DFT results

Formula & Space group & System & Theory & Remark & Volume [Å³ per atom] & lab value \\
\hline
Y2InHf2N5 & R-3m & - & SevenNet-l3i5 (machine-learned potential) & - & 14.3 & - \\
orthorhombic barium zirconium titanium oxide (Ba$_2$ZrTiO$_6$) & Pmm2 & - & rigid-ion Morse (force field) & doubtful & 13.9 & - \\
tetragonal tin zinc oxide (Sn$_2$ZnO$_3$) & P4/nmm & pressure: 2 GPa & DFT-LDA & - & 15.9 & - \\
D022 tantalum trialuminide & I4/mmm & - & DFT (PBE) & - & 15.9 & volume = 15.75 Å³/atom (293 K, diffraction) \\
CaY2Ge2 & P4/mbm & - & PET-OMat-S (machine-learned potential) & - & 24.9 & - \\
orthorhombic sodium manganese chloride (Na$_2$MnCl$_4$) & Pbam & +3% uniaxial strain parallel to [001] & SevenNet-l3i5 (machine-learned potential) & - & 23.4 & unstrained Na2MnCl4 (Pbam): volume = 22.66 Å³/atom (diffraction) \\
manganese metagermanate ilmenite & - & - & PET-OMat-S (machine-learned potential) & - & 10.9 & MnGeO3 (Pbca): volume = 12.07 Å³/atom (diffraction) \\
Cd4S3Te & P3m1 & -3.6% biaxial strain in the (0001) plane & PET-MAD-S 1.6 (machine-learned potential) & - & 26.5 & - \\